Task: estimate the optB88-vdW result for TiGe2 (titanium digermanide) (space group I4/mmm).
Answer: average DOS within approximately ±0.2 eV of the Fermi level 0.956 states/eV per atom, mean Fermi speed 4.146 10⁵ m/s and relative total energy (Fddd phase taken as zero) 168.2 meV atom⁻¹

Q: What does HSE06 give for ordered W0.5Mo0.5Te2 (space group P-6m2) (at 1 GPa)?
A: The calculated smallest direct gap is 1.404 eV.

Q: What does LAK give for LaCuGa3 (space group I-4m2)?
A: The calculated band gap is 0.0 eV.
In the lab, LaCuGa3 (I4mm) shows a band gap of 0 eV (a metal, no gap).

Task: estimate the LDA result for PdNi7 intermetallic (space group P2/m) (+3% biaxial strain in the (001) plane).
Answer: average DOS within approximately ±0.2 eV of the Fermi level 1.753 states/eV per atom, near-EF spin polarization -79.77 % and largest atomic spin magnetic moment 0.667 μ_B

Q: What does r2SCAN+D4 give for BiSe (bismuth monoselenide) (space group Fm-3m)?
A: The average DOS within approximately ±0.2 eV of the Fermi level is 0.732 states/eV per atom.

Q: What does PBE+D3(BJ) give for CdSe (cadmium selenide) (space group P63/mmc)?
A: The arithmetic mean of the Voigt and Reuss shear moduli is 13.34 GPa, the modulus of elasticity (Hill average) is 36.94 GPa and the relative total energy (P3221 phase taken as zero) is 39.62 meV atom⁻¹.
When CdSe (P63mc) is measured, the shear modulus is 15 GPa (polycrystal, 298 K) and the Young's modulus is 50 GPa.

Q: What does optB86b-vdW+U give for ordered In0.5Ga0.5O (space group P4mm)?
A: The average DOS within approximately ±0.2 eV of the Fermi level is 0.290 states/eV per atom and the mean Fermi speed is 2.629 10⁵ m/s.

Task: estimate the r2SCAN result for the lanthanum yttrium aluminum oxide LaY2AlO6 (space group Pmn21).
Answer: ρ 5.246 g/cm3, mean nearest-neighbour (NN) spacing 1.985 angstrom, a 8.924 angstrom, unit-cell parameter b 5.584 angstrom, cell length c 5.586 angstrom and average distance from the Y site to its 6 nearest neighbors 2.308 angstrom

Q: What does PET-OMAD-S+D3(BJ) (machine-learned potential) give for AgBiSCl2 (space group Cmcm)?
A: The volume per atom is 22 Å³ per atom.
In experiments on AgBiSCl2 (Cmcm), the volume is 24.02 Å³/atom (diffraction).

Task: estimate the PBE+U result for the lithium chromium manganese fluoride Li6Cr2MnF18 (space group P-3m1).
Answer: formation energy -2.9 eV atom⁻¹

Q: What does MACE-MPA-0 (machine-learned potential) give for LaB6 (lanthanum hexaboride) (space group Pm-3m) (at 8 GPa) (remark: without LO-TO splitting)?
A: The highest phonon wavenumber at q = 0 (without LO–TO splitting) is 1311 cm-1.
As measured, LaB6 (Pm-3m) at ambient pressure has a highest zone-centre phonon of 1258 cm⁻¹ (A1g, highest Raman-active mode, Raman scattering).

Q: What does PET-MAD-S 1.6 (machine-learned potential) give for ordered Sc0.8Ga0.2N (space group R-3m)?
A: The wavenumber of the lowest-lying optical phonon at the Brillouin zone centre (negative if imaginary) is 97.99 cm-1.